Computed values

DFT (PBEsol) predicts that tetragonal AlCuTe2 (space group I-42d, no. 122) (+1.6% uniaxial strain along [100]) has a volume per atom of 27.0 A^3/atom.
N12 gives trigonal AsGa4P2Sb (space group P3m1, no. 156) a volume per atom of 22.5 A^3/atom.
DFT (PBEsol) gives YZnSn (space group P63/mmc) a volume per atom of 21.7 A^3/atom.
rev-vdW-DF2 predicts that trigonal AgGaP2Se6 (space group P-31c, no. 163) (-0.5% biaxial strain in the (0001) plane) has a volume per atom of 23.4 A^3/atom. Experimentally, unstrained AgGaP2Se6 (P-31c) has a volume of 23.44 Å³/atom (diffraction).
PET-OMat-S (machine-learned potential) gives tetragonal CaNi8Sn4Sr (space group I422, no. 97) a volume per atom of 17.0 A^3/atom.
r²SCAN+rVV10 gives tetragonal Al3Co2Cu (space group P4/mmm, no. 123) a volume per atom of 11.7 A^3/atom.
DFT (r2SCAN) predicts that SnSi2O6 (space group C222) (P2 order with 33% unlike pairs) has a volume per atom of 15.9 A^3/atom.
DFT (r2SCAN) gives orthorhombic AlCd3In2 (space group Cmmm, no. 65) (-1.2% biaxial strain in the (001) plane) a volume per atom of 23.0 A^3/atom.
MACE-MPA-0+D3(BJ) (machine-learned potential) predicts that hexagonal O2Ti (space group P63/mmc, no. 194) has a volume per atom of 24.7 A^3/atom. Measurements on O2Ti (P42/mnm) find a volume of 10.41 Å³/atom (diffraction).
DFT (PBEsol) gives orthorhombic P3SSc4 (space group Cmmm, no. 65) a volume per atom of 17.8 A^3/atom.
WC gives trigonal Co2Pt (space group P-3m1, no. 164) a volume per atom of 12.4 A^3/atom.
DFT (PBEsol) gives monoclinic FePtSe4 (space group P21/c, no. 14) (remark: doubtful) a volume per atom of 17.2 A^3/atom.
DFT (PBEsol) predicts that Ba2IrPtIn4 (space group Amm2) (-1% uniaxial strain along [010]) has a volume per atom of 25.4 A^3/atom.
DFT (PBEsol) predicts that CuAl2-type BCr2 has a volume per atom of 9.1 A^3/atom. In the lab, it shows a volume of 9.67 Å³/atom (diffraction).
DFT (PBEsol) predicts that tetragonal AgCuIn2Te4 (space group I-4, no. 82) has a volume per atom of 31.3 A^3/atom.
DFT (r2SCAN) predicts that tetragonal CHf2N4Ti3 (space group I4mm, no. 107) (-3% biaxial strain in the (110) plane) has a volume per atom of 10.1 A^3/atom.
r²SCAN+D3(BJ) predicts that monoclinic CdMgO6Sn4 (space group Pm, no. 6) (+2% biaxial strain in the (001) plane) has a volume per atom of 17.7 A^3/atom.
DFT (r2SCAN) gives CaPdAlGe (space group R3m) a volume per atom of 20.9 A^3/atom.
optB86b-vdW predicts that hexagonal Au2Ga2In (space group P63/mmc, no. 194) (+3% uniaxial strain along [0001]) has a volume per atom of 20.6 A^3/atom.
DFT (PBEsol) gives trigonal Be3Cd3S2Se4 (space group P3m1, no. 156) a volume per atom of 21.2 A^3/atom.
DFT (r2SCAN) gives orthorhombic BiIn2IrO8 (space group Cmmm, no. 65) (-0.8% biaxial strain in the (001) plane) a volume per atom of 12.6 A^3/atom.
DFT (r2SCAN) gives Ga8P4As3Sb (space group P3m1) (+2% uniaxial strain along [11-20]) a volume per atom of 22.4 A^3/atom.
PET-MAD-S 1.6 (machine-learned potential) predicts that tetragonal AlCaPt2Si (space group P4/nmm, no. 129) has a volume per atom of 18.0 A^3/atom.
WC predicts that rhombohedral Al2In3N5 (space group R-3m, no. 166) has a volume per atom of 11.1 A^3/atom.